Calculated properties

With r²SCAN, we obtain for tetragonal lead titanium oxide ((100) biaxial strain, ε = +2%) (remark: without LO-TO splitting) an ω_max(Γ) of 759 cm⁻¹. In the lab, unstrained PbTiO3 (tetragonal perovskite, P4mm) shows a highest zone-centre phonon of 626.8 cm⁻¹ (ceramic, 300 K, unpolarised Raman). Calculations on ordered ZnSe0.25Te0.75 [R3m] with PET-OMAD-S (machine-learned potential) (remark: without LO-TO splitting) yield an ω_max(Γ) of 218 cm⁻¹.